compound & symmetry & system & functional & remark & result & experiment \\
\hline
Al4SSn2Te & I-4 & - & DFT-r2SCAN & - & ΔEf -0.25 eV/atom & - \\
rubidium lutetium chloride Rb3LuCl6 & R-3 & - & HISS & - & lowest zone-center optical phonon frequency (negative if imaginary) 48.47 cm⁻¹ & - \\
Rb2NaLiS2 & P-4m2 & - & PET-OMat-S (machine-learned potential) & - & volume per atom 26.6 Å3/atom & - \\
CdGeN2 & I-42d & (001)-plane biaxial strain: -0.8% & DFT-HSE06 & - & calculated min. direct gap 2.085 eV & - \\
scandium titanium platinum nitride Sc2TiPtN & P4/mmm & - & DFT-r2SCAN & - & ΔEf -1.38 eV/atom & - \\
hexagonal TeZn & P63mc & - & DFT (LDA) & - & calculated VBM–CBM gap 1.38 eV & TeZn (P63mc): band gap = 2.3 eV (nanostructure, micro-photoluminescence of single nanowires at room temperature) \\
AlAsGaSb & Pmc21 & - & MS2 & - & calculated min. direct gap 0.528 eV & - \\
indium aluminum phosphide InAlP2 & P-4m2 & (001)-plane biaxial strain: +1% & DFT-PBEsol & - & lowest zone-center optical phonon frequency (negative if imaginary) 97.71 cm⁻¹; direction-averaged lattice contribution to the thermal conductivity at room temperature 34.20 W/(m K); phonon thermal conductivity perpendicular to the c-axis at room temperature 37.87 W/(m K); lattice contribution to the c-axis thermal conductivity at room temperature 26.87 W/(m K); lattice thermal conductivity (κxx + κyy + κzz)/3 at room temperature with one isotope per element 34.28 W/(m K) & - \\
AlAs7B3In3 & R3m & - & MACE-MPA-0 (machine-learned potential) & - & elastic stiffness coefficient c44 16.47 GPa; VRH Poisson's ratio 0.357; estimated Vickers hardness (empirical correlation) 3.135 GPa; isotropic aggregate VP 4.308 km/s; speed of sound (shear waves, polycrystal) 2.034 km/s; Debye characteristic temperature from elastic data 243.4 K & - \\
Sc-Ti-Zr-Cu compound ScTiZr6Cu4 & I4mm & - & PET-MAD-S 1.6 (machine-learned potential) & - & bulk modulus 93 GPa & - \\
lanthanum lutetium niobium sulfide LaLuNb2S8 & I-4 & - & optB88-vdW & doubtful: it includes the strain energy of another functional's geometry & ΔEf -1.48 eV/atom & - \\
Ti4InGeN2 & P-6m2 & - & DFT-PBEsol & - & lowest zone-center optical phonon frequency (negative if imaginary) 76.41 cm⁻¹; ab-plane electron-phonon resistivity at room temperature 22.79 μΩ-cm; 300 K lattice-scattering resistivity along c 53.22 μΩ-cm; electron-phonon coupling strength λ 0.427; mean free path le of conduction electrons at room temperature 6.157 nm & - \\
AuCd2GaO4 & I-42m & - & DFT-r2SCAN & - & N(E) within ~0.2 eV of EF 0.306 states/eV per atom & - \\
iron germanide Fe3Ge & Pm-3m & - & DFT (LDA) & - & N(E) within ~0.4 eV of EF 1.115 states/eV per atom; DOS spin polarization near EF -50.14 %; highest spin magnetic moment among all atomic sites 2.000 μ_B & ordered moment = 2.2 μB (for Fe, magnetization and Mossbauer spectroscopy) \\
lutetium scandium indium nitride LuSc2In2N5 & Imm2 & - & DFT-r2SCAN & - & volume per atom 12.3 Å3/atom & - \\
gold aluminum tin sulfide AuAlSnS4 & I-4 & - & DFT-PBEsol & - & ΔEf -0.51 eV/atom & - \\
rubidium lead phosphide Rb4PbP2 & R-3m & - & DFT (LDA) & - & bulk modulus 16 GPa & - \\
Ru2GeAl & P4/mmm & - & DFT-HSE06 & - & calculated VBM–CBM gap 0.00 eV & - \\
Ag-Au compound Ag3Au5 & Amm2 & - & DFT-r2SCAN & without LO-TO splitting & maximum zone-center phonon frequency (no LO-TO splitting) 160 cm⁻¹ & - \\
Zr-Pt-Cu-Sn compound ZrPtCuSn & F-43m & - & DFT-PBEsol & - & lowest zone-center optical phonon frequency (negative if imaginary) 94.51 cm⁻¹ & - \\
BHf3N2 & Immm & - & DFT-r2SCAN & - & length of lattice vector a 3.273 Å; unit cell dimension b 4.606 Å; lattice constant c 9.823 Å; mass density 12.88 g/cm³; mean nearest-neighbor separation 2.303 Å & - \\
strontium scandium nickel arsenide SrScNiAs2 & I-4m2 & - & DFT (LDA) & doubtful: it includes the strain energy of another functional's geometry & ΔEf -0.94 eV/atom & - \\
W-Mo compound W4Mo & Fmmm & +1.6% uniaxial deformation along [010] & DFT-PBEsol & - & N(E) within ~0.2 eV of EF 0.505 states/eV per atom; elastic strain energy 4.482 meV atom⁻¹; uniaxial tensile stress (negative in compression) 5.882 GPa & - \\
Ga3Al2P4Bi & R3m & - & DFT-HSE06 & - & calculated VBM–CBM gap 0.00 eV & - \\